Crystal & Symmetry & System & Theory & Remark & Ionisation energy [eV] & experiment \\
\hline
BiSbSTe₂ & - & two-dimensional (2D) nanosheet & vdW-DF2 & - & 5.38 & - \\
wurtzite cadmium(II) telluride & - & (10-10) surface, 12.1 Å thick layer & GGA-PBE & - & 5.30 & CdTe (F-43m): ionisation energy 5.78 eV \\
ZnCdMg₂O₄ & P4mm, no. 99 & (1 1 0) surface, 6.6 Å thick layer & GGA-PBEsol & - & 4.85 & - \\
BiSnSbTe₄ & - & two-dimensional (2D) nanosheet & GGA-PBE & - & 5.05 & - \\
CaIn2P2 & P63/mmc & (11-20) surface, 4.0 Å film & PW91 & - & 4.14 & - \\
aluminium trichloride (AlCl₃) & - & Si-on-Al substitution in a sheet, 1/8 substitution & WC & - & 5.50 & - \\
GaBNP & R3m, no. 160 & (11-20) surface, 4.8 Å thick layer & PBE+D4 & - & 5.23 & - \\
Ga3AlIn2N6 & P31m & (10-10) surface, 9.9 Å film & HSE06@PBE & - & 6.25 & - \\
iridarsenite (IrAs2) & P21/c & (010) surface, 6.1 Å film & GGA-PBEsol & - & 5.00 & - \\
ZnWO4 & P2/c & (001) surface, 7.5 Å film & GGA-PBE & - & 7.56 & - \\
Al2PAs & R3m & (11-20) surface, 6.0 Å film & HSEsol & - & 5.95 & - \\
ZnMgO₂ & R3m, no. 160 & (11-20) surface, 6.4 Å thick layer & AM05 & - & 5.33 & - \\
orthorhombic strontium dihydride & - & (0 0 1) surface, 18.0 Å thick layer & GGA-PBEsol & - & 4.19 & - \\
SnPtS4 & - & sheet & r²SCAN & - & 6.40 & - \\
tungsten(IV) sulfide (WS₂) & P6₃/mmc, no. 194 & two-dimensional (2D) nanosheet, layer count 1 & RPBE & - & 5.48 & WS2 (R3m): ionisation energy 5.74 eV (film, 1 layer) \\
YScN₂ & - & (11-20) thin film, thickness ≈ 8 Å, Bi substituted for the outermost Sc & GGA-PBE & - & 3.10 & - \\
zinc monoselenide (ZnSe) & - & (1 1 0) surface, 10.0 Å thick layer & r²SCAN & - & 5.96 & ionisation energy 6.82 eV ((110) face) \\
SrH4O3 & Pmc21 & sheet, 1 layer & PBE+D3(BJ) & - & 5.75 & - \\
GaScO₃ & Pnma, no. 62 & (0 0 1) surface, 10.0 Å thick layer & r²SCAN & - & 6.64 & - \\
chalcopyrite cadmium tin diphosphide & - & (1 1 0) surface, 6.3 Å thick layer & optB88-vdW & - & 5.34 & - \\
3R-moly disulfide & R3m, no. 160 & two-dimensional (2D) nanosheet, 3-layer & LDA & doubtful & 5.53 & MoS2 (2H monolayer, P63/mmc): ionisation energy 6.02 eV (monolayer, UPS) \\
orthorhombic germanium(II) sulfide & - & two-dimensional (2D) nanosheet, 2-layer & HSE06 & - & 5.33 & GeS (orthorhombic (GeS-type, Pnma)): ionisation energy 5.7 eV (photoemission) \\
potassium lutetium sulfide (KLuS₂) & R-3m, no. 166 & (11-20) surface, 6.0 Å thick layer & HSE06@PBE & - & 5.00 & - \\
BiSbSe₂Te & R3m, no. 160 & two-dimensional (2D) nanosheet, 3-layer & r²SCAN+D4 & doubtful & 5.36 & - \\
rutile SnO2 & P42/mnm & (001) surface, 6.4 Å film & LDA & - & 7.04 & SnO2 (rutile, P42/mnm): ionisation energy 8.5 eV \\
lithium gallium disulfide (LiGaS₂) & Pmn2₁, no. 31 & (1 0 0) surface, 17.1 Å thick layer & LDA & - & 6.04 & - \\
AuAsP₂Se₇ & C2, no. 5 & two-dimensional (2D) nanosheet, 2-layer & PBE+D3(BJ) & doubtful & 4.39 & - \\
Ge₄Si & C2/m, no. 12 & (1 0 0) surface, hydrogen-terminated film, 17.1 Å thick & HSEsol & doubtful: the cell's symmetry or starting geometry may have kept it from a lower structure & 4.85 & - \\
Bi₂Sb₂SeTeS₄ & - & two-dimensional (2D) nanosheet & PBE0@PBE & doubtful & 6.10 & - \\
6H-zinc monosulfide & - & (10-10) surface, 4.3 Å thick layer & GGA-PBEsol & - & 4.88 & ZnS (phase not stated): ionisation energy 7.5 eV (photothreshold) \\
Bi2O2Se & I4/mmm & (101) surface, 11.2 Å film & LDA & - & 4.86 & Bi2O2Se (I4/mmm): ionisation energy 5.1 eV (n-type, valence band level) \\
cubic sodium tetraselenoantimonate & - & (0 0 1) surface, 14.8 Å thick layer & r²SCAN+D4 & - & 5.96 & - \\